{"formula": "La4N3", "sg": "R-3m", "xc": "r²SCAN+D4", "remark": "the magnetic order is undecided", "largest atomic moment [μB]": 0.03, "magnetisation [T]": 0.03, "size of the spin polarisation at Fermi level [%]": 25}
{"formula": "Fe13Sn3", "sg": "Pm-3m", "xc": "r²SCAN", "largest atomic moment [μB]": 2.94, "magnetisation [T]": 1.86, "size of the spin polarisation at Fermi level [%]": 31, "lead of parallel spins over the best other order [meV per magnetic atom]": 108}
{"formula": "CrMo7Br16Cl8", "sg": "Cm", "xc": "r²SCAN+U+rVV10", "largest atomic moment [μB]": 2.75, "magnetisation [T]": 0.00, "lead of parallel spins over the best other order [meV per magnetic atom]": -116}
{"formula": "Li7W5O16", "sg": "P-1", "xc": "r²SCAN+U", "largest atomic moment [μB]": 0.87, "magnetisation [T]": 0.11, "lead of parallel spins over the best other order [meV per magnetic atom]": -10}
{"formula": "Ti3Se4", "sg": "C2/m", "xc": "r²SCAN+rVV10", "remark": "the magnetic order is undecided", "largest atomic moment [μB]": 0.73, "magnetisation [T]": 0.00, "size of the spin polarisation at Fermi level [%]": 0.00}
{"formula": "Ca6MnO8", "sg": "Fm-3m", "xc": "r²SCAN", "largest atomic moment [μB]": 2.63, "magnetisation [T]": 0.00, "lead of parallel spins over the best other order [meV per magnetic atom]": -1}
{"formula": "Fe3Pd", "sg": "Fm-3m", "xc": "r²SCAN", "largest atomic moment [μB]": 3.17, "magnetisation [T]": 2.09, "size of the spin polarisation at Fermi level [%]": 57, "lead of parallel spins over the best other order [meV per magnetic atom]": 171}
{"formula": "CoRh2O4", "sg": "Fd-3m", "xc": "r²SCAN", "largest atomic moment [μB]": 2.39, "magnetisation [T]": 0.00, "lead of parallel spins over the best other order [meV per magnetic atom]": -10, "expt.": "ordered moment = 3.11 μB (for Co, at 4 K, by neutron diffraction, on a powder)"}
{"formula": "CeCu4Al8", "sg": "I4/mmm", "xc": "r²SCAN+rVV10", "largest atomic moment [μB]": 0.89, "magnetisation [T]": 0.00, "size of the spin polarisation at Fermi level [%]": 0.00, "lead of parallel spins over the best other order [meV per magnetic atom]": -4}
{"formula": "La8Ge5Se", "sg": "I-4", "xc": "r²SCAN", "remark": "the magnetic order is undecided", "largest atomic moment [μB]": 0.09, "magnetisation [T]": 0.05, "size of the spin polarisation at Fermi level [%]": 37, "lead of parallel spins over the best other order [meV per magnetic atom]": 2}
{"formula": "CaMn2F6", "sg": "I4/mmm", "xc": "r²SCAN+U", "largest atomic moment [μB]": 4.42, "magnetisation [T]": 0.00, "lead of parallel spins over the best other order [meV per magnetic atom]": -5}
{"formula": "NbF4", "sg": "I4/mmm", "xc": "r²SCAN+rVV10", "largest atomic moment [μB]": 0.41, "magnetisation [T]": 0.00, "lead of parallel spins over the best other order [meV per magnetic atom]": -95}
{"formula": "Sr24HoIr7O48", "sg": "P-1", "xc": "r²SCAN", "remark": "4f moments left out; the magnetic order is undecided", "largest atomic moment [μB]": 1.21, "magnetisation [T]": 0.00, "size of the spin polarisation at Fermi level [%]": 39, "lead of parallel spins over the best other order [meV per magnetic atom]": -15}
{"formula": "Cs12PdIr3F28", "sg": "Immm", "xc": "r²SCAN", "remark": "the magnetic order is undecided", "largest atomic moment [μB]": 0.52, "magnetisation [T]": 0.04, "lead of parallel spins over the best other order [meV per magnetic atom]": 0.0}
{"formula": "chrysoberyl-type beryllium chromite", "xc": "r²SCAN+rVV10", "largest atomic moment [μB]": 2.43, "magnetisation [T]": 0.00, "lead of parallel spins over the best other order [meV per magnetic atom]": -26, "expt.": "ordered moment = 2.8 μB (olivine, for Cr, Cr II site, neutron diffraction)"}
{"formula": "FeSi23O48", "sg": "C2", "xc": "r²SCAN", "remark": "the magnetic order is undecided", "largest atomic moment [μB]": 2.97, "magnetisation [T]": 0.05, "lead of parallel spins over the best other order [meV per magnetic atom]": 0.0}